Calculated properties

r2SCAN+rVV10 run on tetragonal GaGe2Bi in #122 (remark: without scattering by electrons; metallic, and in good metals electrons carry most of the heat; the lattice part leaves out scattering by electrons, so may be too high) finished: κ_L along a at 300 K (BTE, r2SCAN) = 13.01 W/m-K, κ_ph(300 K) parallel to b from the Peierls–Boltzmann equation at the r²SCAN level = 13.01 W/m-K, lattice contribution to the c-axis thermal conductivity at 300 K from Boltzmann transport theory at the r2SCAN level = 11.21 W/m-K, average LTC at 300 K excluding isotope scattering, from r2SCAN Boltzmann transport calculations = 12.60 W/m-K, r2SCAN-BTE phonon thermal conductivity at 300 K, maximised over all directions = 13.01 W/m-K
DFT-r2SCAN run on monoclinic IrK4O4 in #12 (remark: without scattering by spins) finished: κ_L along a at 300 K (BTE, r2SCAN) = 1.29 W/m-K, κ_ph(300 K) parallel to b from the Peierls–Boltzmann equation at the r²SCAN level = 1.85 W/m-K, lattice contribution to the c-axis thermal conductivity at 300 K from Boltzmann transport theory at the r2SCAN level = 1.49 W/m-K, average LTC at 300 K excluding isotope scattering, from r2SCAN Boltzmann transport calculations = 1.60 W/m-K, r2SCAN-BTE phonon thermal conductivity at 300 K, maximised over all directions = 1.85 W/m-K
r2SCAN+rVV10 run on orthorhombic MnCs2Te2 in #72 (remark: without scattering by spins) finished: κ_L along a at 300 K (BTE, r2SCAN) = 0.55 W/m-K, κ_ph(300 K) parallel to b from the Peierls–Boltzmann equation at the r²SCAN level = 0.45 W/m-K, lattice contribution to the c-axis thermal conductivity at 300 K from Boltzmann transport theory at the r2SCAN level = 1.14 W/m-K, average LTC at 300 K excluding isotope scattering, from r2SCAN Boltzmann transport calculations = 0.71 W/m-K, r2SCAN-BTE phonon thermal conductivity at 300 K, maximised over all directions = 1.14 W/m-K
DFT-r2SCAN run on tetragonal BeCdSe2 in #122 finished: κ_L along a at 300 K (BTE, r2SCAN) = 7.65 W/m-K, κ_ph(300 K) parallel to b from the Peierls–Boltzmann equation at the r²SCAN level = 7.65 W/m-K, lattice contribution to the c-axis thermal conductivity at 300 K from Boltzmann transport theory at the r2SCAN level = 6.29 W/m-K, thermal-conductivity-weighted median phonon mean free path at 300 K from r2SCAN BTE calculations = 161.8 nm, average LTC at 300 K excluding isotope scattering, from r2SCAN Boltzmann transport calculations = 7.40 W/m-K, four-phonon (4ph) share of scattering among the phonons responsible for heat transport at 300 K from the Peierls–Boltzmann equation in r2SCAN = 10.0 %
r2SCAN+rVV10 run on chalcopyrite magnesium silicon phosphide finished: κ_L along a at 300 K (BTE, r2SCAN) = 25.84 W/m-K, κ_ph(300 K) parallel to b from the Peierls–Boltzmann equation at the r²SCAN level = 25.84 W/m-K, lattice contribution to the c-axis thermal conductivity at 300 K from Boltzmann transport theory at the r2SCAN level = 24.73 W/m-K, thermal-conductivity-weighted median phonon mean free path at 300 K from r2SCAN BTE calculations = 185.0 nm, average LTC at 300 K excluding isotope scattering, from r2SCAN Boltzmann transport calculations = 26.05 W/m-K, four-phonon (4ph) share of scattering among the phonons responsible for heat transport at 300 K from the Peierls–Boltzmann equation in r2SCAN = 7.1 %
DFT-r2SCAN run on CuPt-ordered InGaP2 in R3m finished: κ_L along a at 300 K (BTE, r2SCAN) = 45.74 W/m-K, κ_ph(300 K) parallel to b from the Peierls–Boltzmann equation at the r²SCAN level = 45.74 W/m-K, lattice contribution to the c-axis thermal conductivity at 300 K from Boltzmann transport theory at the r2SCAN level = 42.45 W/m-K, thermal-conductivity-weighted median phonon mean free path at 300 K from r2SCAN BTE calculations = 332.1 nm, average LTC at 300 K excluding isotope scattering, from r2SCAN Boltzmann transport calculations = 45.84 W/m-K, four-phonon (4ph) share of scattering among the phonons responsible for heat transport at 300 K from the Peierls–Boltzmann equation in r2SCAN = 20.1 %
DFT-r2SCAN run on rhombohedral Be3CdSe4 in #160 finished: κ_L along a at 300 K (BTE, r2SCAN) = 13.58 W/m-K, κ_ph(300 K) parallel to b from the Peierls–Boltzmann equation at the r²SCAN level = 13.58 W/m-K, lattice contribution to the c-axis thermal conductivity at 300 K from Boltzmann transport theory at the r2SCAN level = 5.91 W/m-K, thermal-conductivity-weighted median phonon mean free path at 300 K from r2SCAN BTE calculations = 35.3 nm, average LTC at 300 K excluding isotope scattering, from r2SCAN Boltzmann transport calculations = 12.11 W/m-K, four-phonon (4ph) share of scattering among the phonons responsible for heat transport at 300 K from the Peierls–Boltzmann equation in r2SCAN = 12.3 %
DFT-r2SCAN run on β-beryllium oxide finished: κ_L along a at 300 K (BTE, r2SCAN) = 160.80 W/m-K, κ_ph(300 K) parallel to b from the Peierls–Boltzmann equation at the r²SCAN level = 160.80 W/m-K, lattice contribution to the c-axis thermal conductivity at 300 K from Boltzmann transport theory at the r2SCAN level = 296.65 W/m-K, thermal-conductivity-weighted median phonon mean free path at 300 K from r2SCAN BTE calculations = 106.7 nm, average LTC at 300 K excluding isotope scattering, from r2SCAN Boltzmann transport calculations = 207.76 W/m-K, four-phonon (4ph) share of scattering among the phonons responsible for heat transport at 300 K from the Peierls–Boltzmann equation in r2SCAN = 4.3 %; vs measured: BeO (P63mc): thermal conductivity 370 W/(m K) (300 K); BeO (bromellite, P63mc): thermal conductivity 370 W/(m K) (in the basal plane)
DFT-r2SCAN run on CuGa5Se8 in P-42m finished: κ_L along a at 300 K (BTE, r2SCAN) = 7.32 W/m-K, κ_ph(300 K) parallel to b from the Peierls–Boltzmann equation at the r²SCAN level = 7.32 W/m-K, lattice contribution to the c-axis thermal conductivity at 300 K from Boltzmann transport theory at the r2SCAN level = 4.75 W/m-K, thermal-conductivity-weighted median phonon mean free path at 300 K from r2SCAN BTE calculations = 97.2 nm, average LTC at 300 K excluding isotope scattering, from r2SCAN Boltzmann transport calculations = 6.60 W/m-K, four-phonon (4ph) share of scattering among the phonons responsible for heat transport at 300 K from the Peierls–Boltzmann equation in r2SCAN = 10.2 %
DFT-r2SCAN run on triclinic CdGe2O5 in #2 finished: κ_L along a at 300 K (BTE, r2SCAN) = 3.95 W/m-K, κ_ph(300 K) parallel to b from the Peierls–Boltzmann equation at the r²SCAN level = 3.57 W/m-K, lattice contribution to the c-axis thermal conductivity at 300 K from Boltzmann transport theory at the r2SCAN level = 3.98 W/m-K, thermal-conductivity-weighted median phonon mean free path at 300 K from r2SCAN BTE calculations = 17.4 nm, average LTC at 300 K excluding isotope scattering, from r2SCAN Boltzmann transport calculations = 4.01 W/m-K, four-phonon (4ph) share of scattering among the phonons responsible for heat transport at 300 K from the Peierls–Boltzmann equation in r2SCAN = 12.1 %
DFT-r2SCAN run on pyrochlore In2Pt2O7 finished: κ_L along a at 300 K (BTE, r2SCAN) = 15.87 W/m-K, κ_ph(300 K) parallel to b from the Peierls–Boltzmann equation at the r²SCAN level = 15.87 W/m-K, lattice contribution to the c-axis thermal conductivity at 300 K from Boltzmann transport theory at the r2SCAN level = 15.87 W/m-K, thermal-conductivity-weighted median phonon mean free path at 300 K from r2SCAN BTE calculations = 135.1 nm, average LTC at 300 K excluding isotope scattering, from r2SCAN Boltzmann transport calculations = 15.91 W/m-K, four-phonon (4ph) share of scattering among the phonons responsible for heat transport at 300 K from the Peierls–Boltzmann equation in r2SCAN = 7.1 %
DFT-r2SCAN run on Cu2ZnSiSe4 in Pmn21 finished: κ_L along a at 300 K (BTE, r2SCAN) = 4.99 W/m-K, κ_ph(300 K) parallel to b from the Peierls–Boltzmann equation at the r²SCAN level = 4.36 W/m-K, lattice contribution to the c-axis thermal conductivity at 300 K from Boltzmann transport theory at the r2SCAN level = 5.44 W/m-K, thermal-conductivity-weighted median phonon mean free path at 300 K from r2SCAN BTE calculations = 167.7 nm, average LTC at 300 K excluding isotope scattering, from r2SCAN Boltzmann transport calculations = 4.98 W/m-K, four-phonon (4ph) share of scattering among the phonons responsible for heat transport at 300 K from the Peierls–Boltzmann equation in r2SCAN = 12.0 %
DFT-r2SCAN run on orthorhombic calcium metavanadate in #60 finished: κ_L along a at 300 K (BTE, r2SCAN) = 3.31 W/m-K, κ_ph(300 K) parallel to b from the Peierls–Boltzmann equation at the r²SCAN level = 2.34 W/m-K, lattice contribution to the c-axis thermal conductivity at 300 K from Boltzmann transport theory at the r2SCAN level = 5.27 W/m-K, thermal-conductivity-weighted median phonon mean free path at 300 K from r2SCAN BTE calculations = 12.2 nm, average LTC at 300 K excluding isotope scattering, from r2SCAN Boltzmann transport calculations = 3.67 W/m-K, four-phonon (4ph) share of scattering among the phonons responsible for heat transport at 300 K from the Peierls–Boltzmann equation in r2SCAN = 7.0 %
DFT-r2SCAN run on trigonal Th2N2Se in #164 finished: κ_L along a at 300 K (BTE, r2SCAN) = 19.07 W/m-K, κ_ph(300 K) parallel to b from the Peierls–Boltzmann equation at the r²SCAN level = 19.07 W/m-K, lattice contribution to the c-axis thermal conductivity at 300 K from Boltzmann transport theory at the r2SCAN level = 7.94 W/m-K, thermal-conductivity-weighted median phonon mean free path at 300 K from r2SCAN BTE calculations = 59.6 nm, average LTC at 300 K excluding isotope scattering, from r2SCAN Boltzmann transport calculations = 15.67 W/m-K, four-phonon (4ph) share of scattering among the phonons responsible for heat transport at 300 K from the Peierls–Boltzmann equation in r2SCAN = 6.0 %
DFT-r2SCAN run on Mg2Ge3O8 in C2/m finished: κ_L along a at 300 K (BTE, r2SCAN) = 14.43 W/m-K, κ_ph(300 K) parallel to b from the Peierls–Boltzmann equation at the r²SCAN level = 18.55 W/m-K, lattice contribution to the c-axis thermal conductivity at 300 K from Boltzmann transport theory at the r2SCAN level = 24.52 W/m-K, thermal-conductivity-weighted median phonon mean free path at 300 K from r2SCAN BTE calculations = 83.4 nm, average LTC at 300 K excluding isotope scattering, from r2SCAN Boltzmann transport calculations = 19.56 W/m-K, four-phonon (4ph) share of scattering among the phonons responsible for heat transport at 300 K from the Peierls–Boltzmann equation in r2SCAN = 3.0 %
DFT-r2SCAN run on rhombohedral GaIn3O6 in #148 finished: κ_L along a at 300 K (BTE, r2SCAN) = 12.45 W/m-K, κ_ph(300 K) parallel to b from the Peierls–Boltzmann equation at the r²SCAN level = 12.45 W/m-K, lattice contribution to the c-axis thermal conductivity at 300 K from Boltzmann transport theory at the r2SCAN level = 10.47 W/m-K, thermal-conductivity-weighted median phonon mean free path at 300 K from r2SCAN BTE calculations = 111.3 nm, average LTC at 300 K excluding isotope scattering, from r2SCAN Boltzmann transport calculations = 11.81 W/m-K, four-phonon (4ph) share of scattering among the phonons responsible for heat transport at 300 K from the Peierls–Boltzmann equation in r2SCAN = 3.2 %
r2SCAN+rVV10 run on monoclinic Be2MgTe3 in #9 finished: κ_L along a at 300 K (BTE, r2SCAN) = 16.02 W/m-K, κ_ph(300 K) parallel to b from the Peierls–Boltzmann equation at the r²SCAN level = 14.66 W/m-K, lattice contribution to the c-axis thermal conductivity at 300 K from Boltzmann transport theory at the r2SCAN level = 15.77 W/m-K, thermal-conductivity-weighted median phonon mean free path at 300 K from r2SCAN BTE calculations = 127.9 nm, average LTC at 300 K excluding isotope scattering, from r2SCAN Boltzmann transport calculations = 17.57 W/m-K, four-phonon (4ph) share of scattering among the phonons responsible for heat transport at 300 K from the Peierls–Boltzmann equation in r2SCAN = 10.0 %
r2SCAN+rVV10 run on orthorhombic HgCu2SiTe2Se2 in #42 finished: κ_L along a at 300 K (BTE, r2SCAN) = 0.99 W/m-K, κ_ph(300 K) parallel to b from the Peierls–Boltzmann equation at the r²SCAN level = 1.05 W/m-K, lattice contribution to the c-axis thermal conductivity at 300 K from Boltzmann transport theory at the r2SCAN level = 0.76 W/m-K, thermal-conductivity-weighted median phonon mean free path at 300 K from r2SCAN BTE calculations = 7.7 nm, average LTC at 300 K excluding isotope scattering, from r2SCAN Boltzmann transport calculations = 0.95 W/m-K, four-phonon (4ph) share of scattering among the phonons responsible for heat transport at 300 K from the Peierls–Boltzmann equation in r2SCAN = 31.5 %
DFT-r2SCAN run on AgMg2AlTe4 in I-42m finished: κ_L along a at 300 K (BTE, r2SCAN) = 2.93 W/m-K, κ_ph(300 K) parallel to b from the Peierls–Boltzmann equation at the r²SCAN level = 2.93 W/m-K, lattice contribution to the c-axis thermal conductivity at 300 K from Boltzmann transport theory at the r2SCAN level = 2.97 W/m-K, thermal-conductivity-weighted median phonon mean free path at 300 K from r2SCAN BTE calculations = 109.6 nm, average LTC at 300 K excluding isotope scattering, from r2SCAN Boltzmann transport calculations = 2.97 W/m-K, four-phonon (4ph) share of scattering among the phonons responsible for heat transport at 300 K from the Peierls–Boltzmann equation in r2SCAN = 21.7 %
r2SCAN+rVV10 run on half-Heusler PtTiGe in #216 finished: κ_L along a at 300 K (BTE, r2SCAN) = 28.88 W/m-K, κ_ph(300 K) parallel to b from the Peierls–Boltzmann equation at the r²SCAN level = 28.88 W/m-K, lattice contribution to the c-axis thermal conductivity at 300 K from Boltzmann transport theory at the r2SCAN level = 28.88 W/m-K, thermal-conductivity-weighted median phonon mean free path at 300 K from r2SCAN BTE calculations = 181.9 nm, average LTC at 300 K excluding isotope scattering, from r2SCAN Boltzmann transport calculations = 29.84 W/m-K, four-phonon (4ph) share of scattering among the phonons responsible for heat transport at 300 K from the Peierls–Boltzmann equation in r2SCAN = 2.9 %
DFT-r2SCAN run on KMgSb in P4/nmm finished: κ_L along a at 300 K (BTE, r2SCAN) = 4.86 W/m-K, κ_ph(300 K) parallel to b from the Peierls–Boltzmann equation at the r²SCAN level = 4.86 W/m-K, lattice contribution to the c-axis thermal conductivity at 300 K from Boltzmann transport theory at the r2SCAN level = 1.54 W/m-K, thermal-conductivity-weighted median phonon mean free path at 300 K from r2SCAN BTE calculations = 29.0 nm, average LTC at 300 K excluding isotope scattering, from r2SCAN Boltzmann transport calculations = 3.81 W/m-K, 4ph share of heat-carrying phonon scattering at T = 300 K in r2SCAN = 11.3 %
r2SCAN+rVV10 run on CaBi4O9 in P2/c finished: κ_L along a at 300 K (BTE, r2SCAN) = 1.57 W/m-K, κ_ph(300 K) parallel to b from the Peierls–Boltzmann equation at the r²SCAN level = 1.47 W/m-K, lattice contribution to the c-axis thermal conductivity at 300 K from Boltzmann transport theory at the r2SCAN level = 1.87 W/m-K, thermal-conductivity-weighted median phonon mean free path at 300 K from r2SCAN BTE calculations = 17.6 nm, average LTC at 300 K excluding isotope scattering, from r2SCAN Boltzmann transport calculations = 1.66 W/m-K, four-phonon (4ph) share of scattering among the phonons responsible for heat transport at 300 K from the Peierls–Boltzmann equation in r2SCAN = 8.2 %
DFT-r2SCAN run on orthorhombic perovskite samarium scandate finished: κ_L along a at 300 K (BTE, r2SCAN) = 4.54 W/m-K, κ_ph(300 K) parallel to b from the Peierls–Boltzmann equation at the r²SCAN level = 4.12 W/m-K, lattice contribution to the c-axis thermal conductivity at 300 K from Boltzmann transport theory at the r2SCAN level = 4.93 W/m-K, thermal-conductivity-weighted median phonon mean free path at 300 K from r2SCAN BTE calculations = 60.2 nm, average LTC at 300 K excluding isotope scattering, from r2SCAN Boltzmann transport calculations = 4.58 W/m-K, four-phonon (4ph) share of scattering among the phonons responsible for heat transport at 300 K from the Peierls–Boltzmann equation in r2SCAN = 12.3 %
r2SCAN+rVV10 run on monoclinic zinc diarsenide in #14 finished: κ_L along a at 300 K (BTE, r2SCAN) = 10.12 W/m-K, κ_ph(300 K) parallel to b from the Peierls–Boltzmann equation at the r²SCAN level = 9.33 W/m-K, lattice contribution to the c-axis thermal conductivity at 300 K from Boltzmann transport theory at the r2SCAN level = 12.84 W/m-K, thermal-conductivity-weighted median phonon mean free path at 300 K from r2SCAN BTE calculations = 201.9 nm, average LTC at 300 K excluding isotope scattering, from r2SCAN Boltzmann transport calculations = 10.84 W/m-K, four-phonon (4ph) share of scattering among the phonons responsible for heat transport at 300 K from the Peierls–Boltzmann equation in r2SCAN = 7.6 %
DFT-r2SCAN run on tetragonal Ga2TeSe2 in #109 finished: κ_L along a at 300 K (BTE, r2SCAN) = 3.04 W/m-K, κ_ph(300 K) parallel to b from the Peierls–Boltzmann equation at the r²SCAN level = 3.04 W/m-K, lattice contribution to the c-axis thermal conductivity at 300 K from Boltzmann transport theory at the r2SCAN level = 2.90 W/m-K, thermal-conductivity-weighted median phonon mean free path at 300 K from r2SCAN BTE calculations = 137.0 nm, average LTC at 300 K excluding isotope scattering, from r2SCAN Boltzmann transport calculations = 3.04 W/m-K, four-phonon (4ph) share of scattering among the phonons responsible for heat transport at 300 K from the Peierls–Boltzmann equation in r2SCAN = 14.0 %
DFT-r2SCAN run on chalcopyrite LiInTe2 in I-42d finished: κ_L along a at 300 K (BTE, r2SCAN) = 4.63 W/m-K, κ_ph(300 K) parallel to b from the Peierls–Boltzmann equation at the r²SCAN level = 4.63 W/m-K, lattice contribution to the c-axis thermal conductivity at 300 K from Boltzmann transport theory at the r2SCAN level = 6.37 W/m-K, thermal-conductivity-weighted median phonon mean free path at 300 K from r2SCAN BTE calculations = 142.3 nm, average LTC at 300 K excluding isotope scattering, from r2SCAN Boltzmann transport calculations = 5.31 W/m-K, four-phonon (4ph) share of scattering among the phonons responsible for heat transport at 300 K from the Peierls–Boltzmann equation in r2SCAN = 22.0 %
DFT-r2SCAN run on La2I3Cl3 in P-6 finished: κ_L along a at 300 K (BTE, r2SCAN) = 0.61 W/m-K, κ_ph(300 K) parallel to b from the Peierls–Boltzmann equation at the r²SCAN level = 0.61 W/m-K, lattice contribution to the c-axis thermal conductivity at 300 K from Boltzmann transport theory at the r2SCAN level = 1.27 W/m-K, thermal-conductivity-weighted median phonon mean free path at 300 K from r2SCAN BTE calculations = 16.2 nm, average LTC at 300 K excluding isotope scattering, from r2SCAN Boltzmann transport calculations = 0.83 W/m-K, four-phonon (4ph) share of scattering among the phonons responsible for heat transport at 300 K from the Peierls–Boltzmann equation in r2SCAN = 8.0 %
r2SCAN+rVV10 run on orthorhombic SnRb2As2 in #72 finished: κ_L along a at 300 K (BTE, r2SCAN) = 0.66 W/m-K, κ_ph(300 K) parallel to b from the Peierls–Boltzmann equation at the r²SCAN level = 0.58 W/m-K, lattice contribution to the c-axis thermal conductivity at 300 K from Boltzmann transport theory at the r2SCAN level = 1.36 W/m-K, thermal-conductivity-weighted median phonon mean free path at 300 K from r2SCAN BTE calculations = 8.8 nm, average LTC at 300 K excluding isotope scattering, from r2SCAN Boltzmann transport calculations = 0.87 W/m-K, four-phonon (4ph) share of scattering among the phonons responsible for heat transport at 300 K from the Peierls–Boltzmann equation in r2SCAN = 15.0 %
DFT-r2SCAN run on triclinic AlInCu2TeS3 in #1 finished: κ_L along a at 300 K (BTE, r2SCAN) = 5.01 W/m-K, κ_ph(300 K) parallel to b from the Peierls–Boltzmann equation at the r²SCAN level = 5.12 W/m-K, lattice contribution to the c-axis thermal conductivity at 300 K from Boltzmann transport theory at the r2SCAN level = 4.79 W/m-K, thermal-conductivity-weighted median phonon mean free path at 300 K from r2SCAN BTE calculations = 140.4 nm, average LTC at 300 K excluding isotope scattering, from r2SCAN Boltzmann transport calculations = 5.07 W/m-K, four-phonon (4ph) share of scattering among the phonons responsible for heat transport at 300 K from the Peierls–Boltzmann equation in r2SCAN = 13.5 %
DFT-r2SCAN run on orthorhombic Gd4NaS5 in #71 (remark: without scattering by electrons or spins; metallic, and in good metals electrons carry most of the heat; the lattice part leaves out scattering by electrons, so may be too high) finished: κ_L along a at 300 K (BTE, r2SCAN) = 17.67 W/m-K, κ_ph(300 K) parallel to b from the Peierls–Boltzmann equation at the r²SCAN level = 21.44 W/m-K, lattice contribution to the c-axis thermal conductivity at 300 K from Boltzmann transport theory at the r2SCAN level = 8.73 W/m-K, average LTC at 300 K excluding isotope scattering, from r2SCAN Boltzmann transport calculations = 16.62 W/m-K, r2SCAN-BTE phonon thermal conductivity at 300 K, maximised over all directions = 21.44 W/m-K
r2SCAN+rVV10 run on monoclinic Sn2Be2AsP3 in #5 finished: κ_L along a at 300 K (BTE, r2SCAN) = 27.24 W/m-K, κ_ph(300 K) parallel to b from the Peierls–Boltzmann equation at the r²SCAN level = 27.66 W/m-K, lattice contribution to the c-axis thermal conductivity at 300 K from Boltzmann transport theory at the r2SCAN level = 29.29 W/m-K, thermal-conductivity-weighted median phonon mean free path at 300 K from r2SCAN BTE calculations = 416.5 nm, average LTC at 300 K excluding isotope scattering, from r2SCAN Boltzmann transport calculations = 31.19 W/m-K, four-phonon (4ph) share of scattering among the phonons responsible for heat transport at 300 K from the Peierls–Boltzmann equation in r2SCAN = 5.7 %
DFT-r2SCAN run on Ba2La2MgZr3O12 in P1 finished: κ_L along a at 300 K (BTE, r2SCAN) = 2.12 W/m-K, κ_ph(300 K) parallel to b from the Peierls–Boltzmann equation at the r²SCAN level = 2.12 W/m-K, lattice contribution to the c-axis thermal conductivity at 300 K from Boltzmann transport theory at the r2SCAN level = 2.32 W/m-K, thermal-conductivity-weighted median phonon mean free path at 300 K from r2SCAN BTE calculations = 34.3 nm, average LTC at 300 K excluding isotope scattering, from r2SCAN Boltzmann transport calculations = 2.19 W/m-K, four-phonon (4ph) share of scattering among the phonons responsible for heat transport at 300 K from the Peierls–Boltzmann equation in r2SCAN = 9.2 %